First-principles data

strontium tin sulfide (Sr2SnS3) [C2/c] by PET-OMat-S (machine-learned potential) → volume per atom 27.4 Å³ per atom
Cu-Ga compound CuGa4 [P3121] by r2SCAN meta-GGA → volume per atom 16.7 Å³ per atom
rock-salt ScN [Fm-3m] by DFT-LDA → volume per atom 10.8 Å³ per atom; vs expt.: volume = 10.94 Å³/atom (diffraction)
Os2PbSnBa2O12 [C2] by DFT (PBEsol) → volume per atom 16.1 Å³ per atom